Simulation summary

Compound, Symmetry, System, Theory, Remark, Result, measured
orthorhombic Ti4ZnN2, No. 63, "neutral carbon in an interstitial position, relative to the pure elements, supercell of 42 atoms", HSE06, doubtful: it includes the strain energy of another functional's geometry, formation energy 1.2 eV, -
orthorhombic MgHg2Te3, No. 44, -, HSE06, -, theoretical Eg (direct) 0.939 eV, -
orthorhombic ZrIrCu, No. 63, "(100) surface plane, t_film = 4.2 Å", HSE06, -, theoretical energy band gap 0.0 eV, -
AsSBr, P21/m, "Si substituting for As, 1 in 8", r2SCAN+D3(BJ), -, total spin moment ms of the cell 1 μB; max. atomic spin moment ms 0.302 μB, -
LaCoNiAs2, I-4m2, "(100) surface, 6.1 Å film", PBEsol, -, electronic DOS in a window of about ±0.2 eV centered on the Fermi energy 0.816 states/eV per atom; max. atomic spin moment ms 0.000 μB, -
tetragonal Hf2ZrNi, No. 123, "yttrium on the hafnium site, on 1 of 16 sublattice sites", HISS, -, electronic DOS in a window of about ±0.4 eV centered on the Fermi energy 0.779 states/eV per atom, -
hexagonal VNiGa, No. 194, "(10-10) surface plane, t_film = 10.7 Å", PBEsol, -, electronic DOS in a window of about ±0.2 eV centered on the Fermi energy 0.941 states/eV per atom, -
VMoS3Se, Cm, -, rev-vdW-DF2, -, total magnetic moment per atom 0.1 μB/atom, -
trigonal Ti3Mo2Si3C8, No. 156, "gallium on the silicon site (site 1 of 3), x_Ga = 16.7%", r²SCAN, -, length of lattice vector a 3.200 Å; c-axis length 21.91 Å; ⟨d⟩ from the doped site to its 4 NNs 2.012 Å; per-atom volume change ΔV/V0 1.185 %, -
cubic MgRuCoGe, No. 216, "neutral magnesium monovacancy, relative to the pure elements, supercell of 32 atoms", r²SCAN, -, formation energy 1.7 eV, -
tetragonal YFe2Ge2, No. 139, -, optB88-vdW, -, theoretical energy band gap 0.0 eV, "band gap = 0 eV (a metal, no gap)"
orthorhombic CuInHfSe4, No. 74, -, PBEsol0, -, theoretical max. energy gap near EF 1.446 eV; theoretical HOMO-LUMO gap 1.446 eV, -
cubic V3Ir, No. 225, "neutral vanadium monovacancy (next to 8 V), supercell of 32 atoms, under vanadium-rich conditions", r2SCAN-L, doubtful: it includes the strain energy of another functional's geometry, formation energy 1.6 eV, -
orthorhombic Ir4NbSn7, No. 38, middle pair, optPBE-vdW, doubtful: it includes the strain energy of another functional's geometry, E_int of the pair (< 0 for attraction) 0.259 eV, -
BaPtPdIn2, P4/nmm, "(100) surface, 9.5 Å film", WC, "doubtful: the cells may differ in a second way, such as a distortion that only some of them made, so their differences needn't come from the stated change", electronic DOS in a window of about ±0.2 eV centered on the Fermi energy 0.533 states/eV per atom, -
AuAg, Pmma, "(001) surface, 20.0 Å film", vdW-DF-cx, -, electronic DOS in a window of about ±0.2 eV centered on the Fermi energy 0.277 states/eV per atom, -
BeZnTe2, Cm, -, r2SCANh, -, theoretical max. energy gap near EF 2.872 eV; theoretical HOMO-LUMO gap 2.872 eV, -
Ti2Sn3S6Se4, C2/m, "sheet, 1 layer", HSE03, -, theoretical energy band gap 0.0 eV, -
orthorhombic Ga3NPSb, No. 44, -, LDA, -, lowest zone-centre optic mode frequency (negative when imaginary) 48.20 cm⁻¹, -
ZrTe, P-6m2, "Ca substituting for Zr, 1 in 18", PBEsol, -, ΔE_sub 0.1 eV, -
cubic FeAl2, No. 227, "silicon on the aluminum site (14-fold site), on 1 of 16 sublattice sites", PBEsol, "doubtful: the cells may be in different spin or electronic states, so their differences needn't come from the stated change", electronic DOS in a window of about ±0.4 eV centered on the Fermi energy 0.623 states/eV per atom; total spin moment ms of the cell 0.249 μB, -
LiRhS2, P-3m1, -, TASK, -, hole eff. mass (directional harmonic avg.) 1.127 m₀, -
Pb3Se2Te, C2/m, -, PBEsol, -, atomic volume 30 Å³/atom, -
orthorhombic Pd8TaIn7, No. 65, middle pair, r²SCAN, doubtful, E_int of the pair (< 0 for attraction) -0.189 eV, -